{"formula": "Ag₃Si", "sg": "Pmm2", "xc": "HSE06", "calculated energy band gap [eV]": 0.00}
{"formula": "hcp Co", "sg": "P63/mmc", "case": "-2% uniaxial strain along [1-100]", "xc": "EAM (force field)", "remark": "without LO-TO splitting", "ω_max(Γ) [cm^-1]": 360}
{"formula": "K₂SBr₆", "sg": "Fm3̄m", "xc": "HSE06", "atomic volume [Å3/atom]": 31.5}
{"formula": "Pt₃Pd₃Ag₃AlIn₂", "sg": "Cmm2", "xc": "PET-OMat-S (machine-learned potential)", "atomic volume [Å3/atom]": 16.7}
{"formula": "TaTiNb₄Si₄", "sg": "P4/m", "xc": "rVV10", "calculated energy band gap [eV]": 0.00}
{"formula": "BiMoN₃", "sg": "Cmcm", "case": "in the YMoN₃ lattice", "xc": "SevenNet-l3i5 (machine-learned potential)", "remark": "without LO-TO splitting", "ω_max(Γ) [cm^-1]": 756}
{"formula": "WNbMoAl", "sg": "P4mm", "xc": "MACE-MPA-0 (machine-learned potential)", "atomic volume [Å3/atom]": 16.2}
{"formula": "2H-WSe2", "sg": "P63/mmc", "case": "+3% uniaxial strain along [11-20]", "xc": "HSE06+D3(BJ)", "calculated minimum direct band gap [eV]": 1.766, "experimental value": "unstrained WSe2 (2H, P63/mmc): smallest direct gap 1.73 eV"}
{"formula": "MgY₃O", "sg": "Pm3̄m", "xc": "N12", "bulk modulus [GPa]": 75}
{"formula": "SrAgSn", "sg": "P6₃/mmc", "case": "in the BaAgSn lattice", "xc": "PBEsol", "mean nearest-neighbour (NN) spacing [Å]": 3.040, "avg. NN distance at the Sr site (12 neighbors) [Å]": 3.652}
{"formula": "tungsten(VI) oxytetrachloride (WOCl₄)", "sg": "P1̄", "xc": "HSE06+D3(BJ)", "remark": "without LO-TO splitting", "ω_max(Γ) [cm^-1]": 1084}
{"formula": "Ge₄SeTe₃", "sg": "P4/mmm", "xc": "N12-SX", "calculated energy band gap [eV]": 0.36}
{"formula": "1T-hafnium diselenide", "case": "(0001) biaxial strain, ε = -0.75%", "xc": "HSE06+D3(BJ)", "calculated minimum direct band gap [eV]": 2.209, "experimental value": "unstrained HfSe2 (1T, P-3m1): smallest direct gap 2.02 eV (reflectivity)"}
{"formula": "Ti₂Pt₃", "sg": "C2/m", "xc": "AM05", "calculated energy band gap [eV]": 0.00}
{"formula": "InGaB₂P₃Sb", "sg": "Cm", "xc": "HSE06", "formation energy [eV/atom]": -0.03}
{"formula": "SrPtSeO₆", "sg": "P312", "xc": "r2SCAN", "lowest zone-center optical phonon frequency (negative if imaginary) [cm^-1]": 125.0, "relative permittivity εr (electronic contribution, averaged over directions)": 4.303, "long-wavelength index of refraction (isotropic average)": 2.074, "ne − no": -0.455}